Computed values

* rhombohedral Hf$_{2}$Nb$_{2}$C$_{3}$ [R3m]: DFT (PBEsol) DOS within ~0.2 eV of E$_{F}$ 0.409 states/eV per atom
* kotulskite (PdTe) [P6$_{3}$/mmc], shear strain of +2.25% between the [1$\bar{1}$00] and [0001] directions: hybrid DFT (HSE06) (remark: without LO-TO splitting) highest phonon wavenumber at q = 0 (without LO–TO splitting) 174 cm⁻¹
* monoclinic ordered CuGa$_{0.5}$Al$_{0.5}$TeSe [C2]: mBEEF m$_{h}$* (harmonic average over directions) 0.267 m_e
* cubic In [Pm$\bar{3}$n]: PET-MAD-S 1.6 (machine-learned potential) cell volume per atom 26.8 A^3/atom; vs expt.: In (I4/mmm): volume 25.49 Å³/atom (diffraction)
* Nb2Fe2In [P4/mbm]: DFT (r2SCAN) formation energy from the elements 0.17 eV/atom
* monoclinic IrGe [P2$_{1}$/c], cell parameters taken from IrSi: r2SCAN+D3(BJ) DOS within ~0.2 eV of E$_{F}$ 0.110 states/eV per atom
* C4H14Cl2CoN2O6 [P21/c]: PET-OMat-S (machine-learned potential) lowest optical phonon frequency at Γ (imaginary shown as negative) 49.69 cm⁻¹
* triclinic C$_{6}$H$_{9}$N$_{5}$Pd [P$\bar{1}$], at p = 2 GPa: HSE06+D3(BJ) calculated energy gap 4.53 eV
* orthorhombic Ga$_{4}$CoIrSc$_{2}$ [Amm2], (001)-plane biaxial strain: +2%, cell clamped out of plane: DFT (PBEsol) DOS within ~0.2 eV of E$_{F}$ 0.678 states/eV per atom, total energy per atom referenced to zero strain 10.64 meV per atom, ⟨σ$_{∥}$⟩ (tension positive) 5.480 GPa
* Au4Cu4Ge [I4/mmm]: DFT (r2SCAN) density 13.73 g/cm³, mean nearest-neighbour distance 2.633 angstrom, a-axis lattice constant 8.436 angstrom, lattice parameter c 3.787 angstrom, ⟨d⟩ from the Cu site to its 12 NNs 2.731 angstrom
* tetragonal MnPb$_{2}$NSb [P4/mmm]: SCAN (remark: not the ground state) cell volume per atom 22.8 A^3/atom
* trigonal NaCsGeF$_{6}$ [P312]: PET-MAD-S 1.6 (machine-learned potential) formation energy from the elements -2.97 eV/atom